Computed values

According to PBE, hexagonal AlPt3Sc3Si2 in P-62m (compare: mixture) has a PBE-optimized volume of 16.71 Å3/atom and a PBE formation energy of -1.160 eV per atom.

At the PBE level, half-Heusler BiNiY in F-43m (compare: mixture) shows a PBE-optimized volume of 22.81 Å3/atom and a PBE formation energy of -0.692 eV per atom.

At the PBE level, cubic H6K2Si in Fm-3m (compare: mixture) shows a PBE-optimized volume of 13.49 Å3/atom and a PBE formation energy of -0.175 eV per atom.

According to PBE, cubic F3HgTl in Pm-3m (compare: mixture) has a PBE-optimized volume of 19.58 Å3/atom and a PBE formation energy of -1.535 eV per atom.

According to PBE, cubic F4K2Zn in Fd-3m (compare: structure) has a PBE-optimized volume of 18.35 Å3/atom and a PBE formation energy of -2.539 eV per atom. Experiment gives F4K2Zn (I4/mmm) a volume of 15.42 Å³/atom (diffraction).

According to PBE, rhombohedral LuSe2Tl in R-3m (compare: mixture) has a PBE-optimized volume of 28.55 Å3/atom and a PBE formation energy of -1.331 eV per atom.

According to PBE, orthorhombic AsAuTe in P2_12_12_1 (compare: mixture) has a PBE-optimized volume of 28.37 Å3/atom and a PBE formation energy of -0.048 eV per atom.

According to PBE, orthorhombic B4ReTc in Pmmn (compare: mixture) has a PBE-optimized volume of 9.10 Å3/atom and a PBE formation energy of -0.444 eV per atom.